Simulation summary

HSE06 run on Si3GeC6 (Cm) finished: calculated energy band gap = 1.48 eV
HSE06 run on Cr1 Nb1 O6 Sr2 (C2/m, No. 12), +1% [010] uniaxial strain (remark: not the ground state) finished: calculated energy band gap = 3.30 eV [experimental value: unstrained Cr1 Nb1 O6 Sr2 (Fm-3m): band gap 2.36 eV (diffuse reflectance)]
HSE12s run on Cu1 Ga1 Ni1 (Amm2, No. 38) finished: calculated energy band gap = 0.00 eV
DD-r2SCANH run on Al7 As3 P4 (R3, No. 146) finished: calculated energy band gap = 2.48 eV